{"compound": "zinc blende GaP", "method": "PET-OMAD-S+D3(BJ) (machine-learned potential)", "V/N [Å3/atom]": 19.5, "measured": "volume = 20.24 Å³/atom (diffraction)"}